First-principles data

According to r²SCAN, Reuss's bound at 300 K, Ag2GeS3 (P2_1/c) has a BR (300 K, r2SCAN) of 33.9 GPa.

According to DFT-r2SCAN, Te4Ti5 (I4/m) (ISPIN = 1) has a bulk modulus B0 of 70 GPa.

At the HSEsol level, Bi2PbS4 (Pnma) shows a calculated E_gap of 1.44 eV.

At the DFT-r2SCAN level, SiTc2V (Fm-3m) shows a ρ_calc of 8.67 g/cc, a ΔE vs. competing phases of -54 meV per atom, a cohesive energy of 6.06 eV atom⁻¹ and an electronic density of states at the Fermi level N(EF) of 0.47 per eV per atom.

At the DFT-r2SCAN level, Ti4NiC2 (Cmcm) shows a formation energy from the elements of -0.72 eV atom⁻¹.

At the Boltzmann equation in r²SCAN+rVV10 level, sinhalite (AlBMgO4) shows a relative coherence contribution to the lattice thermal conductivity at room temperature (BTE, r2SCAN) of 2.63 %, a ratio of largest to smallest principal lattice thermal conductivity at room temperature from the phonon Boltzmann equation at the r²SCAN level of 1.95, a r2SCAN BTE phonon thermal conductivity κph in the direction of poorest heat conduction at room temperature of 12.83 W/m·K, a mean ratio of phonon line width to phonon frequency at room temperature (DFT-BTE, r2SCAN) of 0.90 % and a mean phonon thermal conductivity κph at room temperature calculated using r2SCAN with van der Waals corrections of 20.59 W/m·K.

According to r²SCAN+U, Li2NiO8W2 (P-1) has a largest atom-resolved magnetic moment of 1.71 μB, a saturation magnetization of 0.00 T and a ferromagnetic stabilization energy relative to the lowest competing magnetic order of -4 meV per magnetic atom. In the lab, it shows an ordered moment of 1.8 μB (triclinic, for Ni, 1.5 K, neutron powder diffraction).

At the r²SCAN+rVV10 level, Ba10Bi7Nb3O30 (P-1) shows a V/N of 15.9 Å^3/atom.

At the DFT-r2SCAN level, Ho2Pt5Si2 (P4/mmm) shows a formation energy from the elements of -1.20 eV atom⁻¹.

According to DFT-r2SCAN, Fe5Ga3Ge2 (Cmcm) has a bulk modulus B0 of 123 GPa.

At the Boltzmann equation in r²SCAN+rVV10 level, Pb3(AsO4)2 (P21/c) shows a mean ratio of phonon line width to phonon frequency at room temperature (DFT-BTE, r2SCAN) of 16.80 %.

At the r²SCAN, for the best-conducting or the mean polarisation level, B6Ta5 (Cmmm) (remark: above a zero of ε1 at 2.52 eV that is too damped to count) shows a first plasmon energy Ep (best-conducting or mean polarisation) of 23.73 eV.

According to DFT-r2SCAN, MoTaTi (I4mm) has a median-to-maximum ratio of the plasma frequencies along the three principal axes of 1, a solar absorptivity of a planar surface of 37 %, a visible light transmittance of a film 10 nm thick of 19 %, a localized surface plasmon resonance quality factor −ε1/ε2 at 633 nm of 0.00, a power reflection coefficient at 633 nm of 56 % and a reflectivity difference ΔR between polarisations at λ = 633 nm of 11 points.

At the DFT-r2SCAN level, Cu2Ga7Ir (P4/mnc) shows a formation energy from the elements of -0.20 eV atom⁻¹.

At the r²SCAN+rVV10 level, Mo2O8Zr (C2/m) shows a κph,a (300 K, r2SCAN BTE) of 1.97 W/m·K, a lattice thermal conductivity along the b axis at room temperature (BTE, r2SCAN) of 2.56 W/m·K, a lattice contribution to the c-axis thermal conductivity at room temperature from Boltzmann transport theory at the r2SCAN level of 1.46 W/m·K, a Λ50 at room temperature (phonon BTE, r2SCAN) of 5.9 nm, a κL (avg., isotopically pure, 300 K, r2SCAN-BTE) of 2.00 W/m·K and a four-phonon (4ph) share of scattering among the phonons responsible for heat transport at room temperature from the Peierls–Boltzmann equation in r2SCAN of 27.0 %.

According to linear response in r²SCAN, GeReZr (P-62m) has a λep of 0.28.

At the DD-RSH-CAM level, RbSm(CO3)2 (C2/c) (remark: 4f levels left out) shows a calculated E_gap of 8.99 eV.

At the r²SCAN+rVV10 level, the AlGa3P4(102) surface (I-42m) shows an E_surf of 1.08 J m-2.

At the DFT-r2SCAN level, AsSY2 (R-3m) shows a shear modulus G of 59 GPa and a Young's modulus of 144 GPa.

At the r²SCAN, from the optical spectrum level, Al6Ge4La2Pt (R-3m) shows an intraband plasma energy ħω_p of 3.57 eV.

At the r²SCAN+rVV10 level, CdLi2S4Sn (Pmn2_1) (remark: without LO-TO splitting) shows a highest optical phonon frequency at Γ of 407 cm⁻¹.

At the DFT-HSE06 level, alpha-Ga2O3 (R-3c) shows a net spin moment of 0.00 Bohr magnetons per atom.

According to DFT-r2SCAN, BaPt2Al (Pnma) has a V/N of 21.8 Å^3/atom.

According to r²SCAN, from the elastic constants, HfO3Rb2 (Pnma) has a compressional wave speed in the polycrystal of 3.77 km/s, a S-wave velocity VS of the polycrystalline aggregate of 1.97 km/s and a Debye temperature θD calculated from elastic constants of 236 K.